{"formula": "Ba4Zn3AgGe4", "sg": "I-42m", "xc": "BEEF-vdW", "average volume per atom [Å³/atom]": 28.0}
{"formula": "Al4NPAs2", "sg": "P-4m2", "xc": "PET-OMAD-S (machine-learned potential)", "minimum optical phonon frequency ω_min at the Γ point (imaginary modes negative) [cm^-1]": 82.86, "direction-averaged lattice contribution to the thermal conductivity at 300 K [W m-1 K-1]": 17.17, "basal-plane (⊥ c) lattice thermal conductivity at T = 300 K [W m-1 K-1]": 19.35, "c-axis phonon thermal conductivity κ_ph at T = 300 K [W m-1 K-1]": 12.82, "isotopically pure lattice thermal conductivity κ_pure at 300 K, averaged over x, y and z [W m-1 K-1]": 17.18}
{"formula": "Mn2FeCoNi8", "sg": "Fmmm", "xc": "r2SCAN", "remark": "not the ground state", "ρ [g cm⁻³]": 8.610, "average distance from each atom to its closest neighbor [Å]": 2.480, "a-axis length [Å]": 5.090, "lattice parameter b [Å]": 6.866, "lattice parameter c [Å]": 15.32, "average distance d_avg from Co to the 12 nearest atoms [Å]": 2.484}
{"formula": "HfTaNbC3", "sg": "P3m1", "case": "biaxially strained by +2.4% in the (11-20) plane", "xc": "PBEsol", "DOS near E_F (about ±0.2 eV) [states/eV per atom]": 0.304, "intraband plasma frequency ω_p (isotropic average) [eV]": 5.661, "⟨ρλ⟩ (orientational average) [10⁻¹⁶ Ω m²]": 11.17, "total energy per atom referenced to zero strain [meV atom⁻¹]": 24.77, "average in-plane stress (σ_xx + σ_yy)/2 (tensile > 0) [GPa]": 14.24}
{"formula": "ZrTiAg", "sg": "P4/mmm", "xc": "SevenNet-l3i5 (machine-learned potential)", "G_H [GPa]": 29.29, "isotropic Young's modulus in the Voigt–Reuss–Hill (VRH) scheme [GPa]": 80.76, "C11 [GPa]": 132.3, "C12 [GPa]": 88.39, "C13 [GPa]": 107.6, "C33 [GPa]": 135.4}
{"formula": "Pt2AuZn3", "sg": "P4/mmm", "xc": "PBEsol", "C33 [GPa]": 198.2, "C44 [GPa]": 58.21, "intraband plasma frequency ω_p (isotropic average) [eV]": 6.888, "Drude ħω_p (ab-plane component) [eV]": 6.277, "free-carrier plasma energy in the c direction [eV]": 7.971, "⟨ρλ⟩ (orientational average) [10⁻¹⁶ Ω m²]": 11.43}
{"formula": "SiGe", "sg": "Pmma", "case": "+3% biaxial strain in the (010) plane", "xc": "Tersoff (force field)", "average volume per atom [Å³/atom]": 22.2}
{"formula": "KN3", "sg": "R-3m", "xc": "mBEEF", "average volume per atom [Å³/atom]": 20.5, "experiment": "KN3 (I4/mcm): volume 16.62 Å³/atom (diffraction)"}
{"formula": "Lu2NiZn", "sg": "Fm-3m", "xc": "PBEsol", "E_form [eV/atom]": -0.38}
{"formula": "CoIrSi4", "sg": "R-3m", "xc": "WC", "DOS near E_F (about ±0.2 eV) [states/eV per atom]": 0.341}
{"formula": "L12 MnPt3", "xc": "PBEsol+DMFT", "largest paramagnetic-state d-shell local moment at long times [μ_B]": 3.958, "maximum equal-time d-shell moment [μ_B]": 4.065}
{"formula": "ordered Mg0.75Hg0.25Te", "sg": "P-43m", "case": "at p = 4 GPa", "xc": "PBEsol+D3", "average volume per atom [Å³/atom]": 30.7}